{"compound": "Fe2O3", "space_group": "C2, No. 5", "method": "r²SCAN+U", "density [g/cm³]": 4.86, "energy above competing phases [meV/atom]": 46, "experiment": "Fe2O3 (trigonal, R-3c): density 5240 kg/m³, or 5.24 g/cm³ (293 K)"}
{"compound": "Y2Co2ZnSi3", "space_group": "Amm2", "method": "r²SCAN", "volume [Å³/atom]": 16.2}
{"compound": "EuSb3O8", "space_group": "C2, No. 5", "method": "r²SCAN", "largest atomic moment [μB]": 6.05, "magnetisation [T]": 0.46, "size of the spin polarisation at Fermi level [%]": 95, "lead of parallel spins over the best other order [meV per magnetic atom]": 1}
{"compound": "NaVO2", "space_group": "R-3m, No. 166", "method": "r²SCAN+U", "largest atomic moment [μB]": 1.52, "magnetisation [T]": 0.00, "experiment": "NaVO2 (C2/m): ordered moment 0.98 μB (powder, for V)"}